When Pt<sub>2</sub>TiW (space group Cmmm) is calculated with SevenNet-l3i5 (machine-learned potential), the cell volume per atom is 15 Å^3/atom. When LiYbTe2 (space group R-3m) is calculated with PBEsol, the cell volume per atom is 27 Å^3/atom. We ran HISS on TiTa<sub>3</sub>Be<sub>8</sub> (space group Fmmm) and found that its cell volume per atom is 11 Å^3/atom. We ran r2SCAN on cubic ReO<sub>3</sub> and found that its cell volume per atom is 13 Å^3/atom. As measured, ReO3 (Pm-3m) has a volume of 13.02 Å³/atom (diffraction). We ran PBEsol on Hg<sub>5</sub>MgTe<sub>6</sub> (space group R32) and found that its cell volume per atom is 34 Å^3/atom. When GaCa<sub>2</sub>BaO<sub>4</sub>F (space group I4/mcm) is calculated with r2SCAN, the cell volume per atom is 14 Å^3/atom. When InScSe<sub>3</sub> (space group P2/m) is calculated with PBEsol, the cell volume per atom is 29 Å^3/atom. When WNb<sub>5</sub> (space group Cmmm) is calculated with PBEsol, the cell volume per atom is 17 Å^3/atom. When RuPt4NiSi4 (space group Amm2) is calculated with r2SCAN, the cell volume per atom is 14 Å^3/atom. We ran PET-MAD-S 1.6 (machine-learned potential) on AlIn<sub>2</sub>P<sub>2</sub>As (space group Cm) and found that its cell volume per atom is 25 Å^3/atom. We ran WC on AgLaBaS<sub>3</sub> (space group Cmcm) and found that its cell volume per atom is 25 Å^3/atom. We ran PET-OMat-S (machine-learned potential) on ZnHg<sub>4</sub>SeTe<sub>4</sub> (space group R3m) (uniaxial strain ∥ [0001]: +0.5%) and found that its cell volume per atom is 34 Å^3/atom. When Nb5CuAl4 (space group P4/mmm) (+1.6% biaxial strain in the (110) plane) is calculated with r2SCAN, the cell volume per atom is 16 Å^3/atom. When Ca2Au2AsSb (space group P3m1) (+2% biaxial strain in the (0001) plane) is calculated with PBEsol, the cell volume per atom is 23 Å^3/atom. When NbLu<sub>2</sub>LiO<sub>6</sub> (space group P2<sub>1</sub>/c) ((010) in-plane biaxial strain of -0.8%) is calculated with SevenNet-l3i5 (machine-learned potential), the cell volume per atom is 12 Å^3/atom. We ran r2SCAN on InPd<sub>2</sub>La<sub>2</sub> (space group P4/mbm) and found that its cell volume per atom is 25 Å^3/atom. When CoAu2AgIn (space group P3m1) is calculated with MACE-MPA-0 (machine-learned potential), the cell volume per atom is 19 Å^3/atom. We ran rSCAN on InNiIrMg (space group F-43m) and found that its cell volume per atom is 15 Å^3/atom. When AuFeZr<sub>2</sub> (space group Pmc2<sub>1</sub>) is calculated with PET-OMat-S (machine-learned potential), the cell volume per atom is 19 Å^3/atom. We ran GFN1-xTB (tight binding) on V<sub>2</sub>NbTiN<sub>4</sub> (space group P4/mmm) ((110) in-plane biaxial strain of +2%) and found that its cell volume per atom is 8 Å^3/atom. When NiV<sub>3</sub>S<sub>6</sub> (space group R-3) is calculated with PET-OMat-S (machine-learned potential), the cell volume per atom is 15 Å^3/atom. When CrNi3Te4 (space group R3m) (spins 120° spiral) is calculated with PBEsol, the cell volume per atom is 22 Å^3/atom. When BiNiNO (space group P4/nmm) (at 12 gigapascals) is calculated with LDA, the cell volume per atom is 12 Å^3/atom. When Hg<sub>4</sub>Sr<sub>2</sub>Ba (space group Immm) ((001) in-plane biaxial strain of -4.5%) is calculated with PET-OMat-S (machine-learned potential), the cell volume per atom is 33 Å^3/atom.